Computed values

PET-OMAD-S+D3(BJ) (machine-learned potential) predicts that B4NAs2Sb [#121] (at 0.5 GPa) (remark: without LO-TO splitting) has a highest optical phonon frequency at Γ of 887 1/cm. DFT-r2SCAN predicts that Ba3LaY3O9 [R3] has a unit-cell edge length a of 6.129 Å, a lattice parameter c of 26.23 Å, a ρ of 5.613 g/cm3 and an average nearest-neighbor distance ⟨d_NN⟩ of 2.319 Å. SevenNet-l3i5 (machine-learned potential) predicts that AgPbTeF [#129] (remark: without LO-TO splitting) has a highest optical phonon frequency at Γ of 195 1/cm. DFT-PBEsol predicts that Rh2Bi2SeS [#4] has an arithmetic mean of the Voigt and Reuss shear moduli of 62.29 GPa, an E_Hill of 160.1 GPa, a maximum phonon frequency at Γ (simulation cell) of 296.4 1/cm, a RhBiSe–RhBiS mixing energy (P213 endmembers as reference) of 8.883 meV per atom, a Poisson's ratio (Hill) of 0.285 and a v_L (polycrystal) of 4.503 km/s. vdW-DF-C09 gives SrPb2Bi [#123] (+1.6% biaxial strain in the (110) plane, other dimensions held) an average Fermi velocity of 6.326 10⁵ m/s, an energy relative to the unstrained structure of 5.103 meV per atom and a mean biaxial stress (tension positive) of 1.534 GPa. DD-r²SCANH predicts that Ca2PbCl6 [C2/m] has a calculated VBM–CBM gap of 6.1 eV. DFT-PBEsol predicts that Pd5Al [P4/mmm] has a phonon contribution to the basal-plane electrical resistivity at 300 K of 9.905 μΩ-cm, a ρ_c (phonon-limited, 300 K) of 13.97 μΩ-cm, an e-ph coupling constant of 0.318 and a mean free path of electrons at 300 K of 11.51 nm. In experiments on Mo0.5W0.5Se2 (alloy, P63/mmc), the smallest direct gap is 1.56 eV (optical absorption at room temperature). rVV10 predicts that ordered Mo0.5W0.5Se2 [#187] has a calculated E_g (direct) of 1.179 eV. optB86b-vdW gives La3CuSnSe7 [#173] (+1.2% biaxial strain in the (0001) plane) a calculated VBM–CBM gap of 1.4 eV. OFR2 gives KBaTi2O6 [#25] a density of states within about 0.2 eV of the Fermi energy of 0.506 states/eV per atom. DFT-r2SCAN gives CaPd2SiAs [#107] a mean atomic volume of 18 Å³ per atom. As measured, TiFeO3 (ilmenite, R-3) has a highest zone-centre phonon of 681.7 cm⁻¹ (300 K, Raman spectroscopy). DFT-PBEsol predicts that LiNbO3-type TiFeO3 (remark: without LO-TO splitting) has a highest optical phonon frequency at Γ of 637 1/cm. DFT-HSE06 predicts that Na5HBr3F [#8] has a heat of formation of -1.6 eV/atom. DFT-r2SCAN predicts that SrAgPO4 [#82] (remark: without LO-TO splitting) has a highest optical phonon frequency at Γ of 1008 1/cm. DD-r²SCANH predicts that RbTlSiSe3 [#1] has a calculated VBM–CBM gap of 3.2 eV. PET-MAD-S 1.6+D3(BJ) (machine-learned potential) gives Hf2PtS5Se [P3m1] a minimum optical phonon frequency ω_min at the Γ point (imaginary modes negative) of 21.44 1/cm. rSCAN predicts that ZrCoNiZn [#216] has a mean atomic volume of 14 Å³ per atom. MS-PBEl gives Ta6PtSn [Pm-3] (remark: doubtful: the average over energy may be far from the value at the Fermi level itself, and can even change the other way) a density of states within about 0.2 eV of the Fermi energy of 1.346 states/eV per atom. DFT-HSE06 gives TiCoSi [#129] a density of states within about 0.2 eV of the Fermi energy of 0.576 states/eV per atom, an arithmetic mean of the Voigt and Reuss shear moduli of 105.5 GPa, an E_Hill of 267.6 GPa, a C11 of 284.4 GPa, a C12 of 174.9 GPa and a C13 of 108.8 GPa. PET-OMat-S (machine-learned potential) predicts that zincblende beryllium selenide (+0.8% biaxial strain in the (110) plane) has a mean atomic volume of 18 Å³ per atom. MACE-MPA-0 (machine-learned potential) predicts that La2RuGaSb [#123] has a heat of formation of -0.6 eV/atom. r²SCAN+SOC gives CsCaLaI6 [#149] a mean atomic volume of 54 Å³ per atom. rVV10 predicts that Zr2SSeTe2 [#156] has a density of states within about 0.2 eV of the Fermi energy of 0.239 states/eV per atom. DFT-r2SCAN gives Cd3Zn2Se2Te3 [#44] a heat of formation of -0.6 eV/atom. Measurements on unstrained SiC (α, P63mc) find a thermal conductivity of 490 W/(m K) (300 K). DFT-PBEsol predicts that SiC (silicon carbide) [#44] (-1.6% biaxial strain in the (100) plane) has a minimum optical phonon frequency ω_min at the Γ point (imaginary modes negative) of 232.1 1/cm, a κ_l,avg (300 K) of 224.4 W/m·K and a directionally averaged lattice thermal conductivity at 300 K without isotope scattering of 243.0 W/m·K. DFT-PBEsol predicts that Ba3As2P4N8O6 [#2] has a heat of formation of -1.4 eV/atom. PBEsol+D3 predicts that BaSrSeTe [#160] has an electron band mass of 0.35 m₀. PBEsol+D3 predicts that AgCu2PS4 [#31] (-1.6% biaxial strain in the (001) plane) has a calculated E_g (direct) of 1.624 eV. DFT-r2SCAN predicts that SrLuAgSe3 [#12] (remark: doubtful) has a mean high-frequency relative permittivity of 6.763 and a mean long-wavelength refractive index of 2.601. WC gives Zn2In3 [#164] a density of states within about 0.2 eV of the Fermi energy of 0.397 states/eV per atom. In the lab, unstrained Bi2Te3 (R-3m) shows a density of 7.5 g/cm³ (solid at its melting point). In the lab, unstrained Bi2Te3 (rhombohedral tetradymite, R-3m) shows a = 4.387, c = 30.498 Å (hexagonal setting, powder X-ray diffraction). r²SCAN+D3(BJ) gives rhombohedral bismuth telluride [#166] (-2.4% uniaxial strain along [1-100]) a unit-cell edge length a of 4.322 Å, a lattice parameter c of 31.67 Å, a ρ of 7.669 g/cm3, an average nearest-neighbor distance ⟨d_NN⟩ of 3.081 Å, a shortest Bi–X distance (X in the first shell) of 3.041 Å and a longest Bi–X distance (X = first-shell neighbor) of 3.250 Å. DFT-HSE06 predicts that VTe4 [P4/mcc] (on the lattice of TaTe4) has a calculated VBM–CBM gap of 0.0 eV.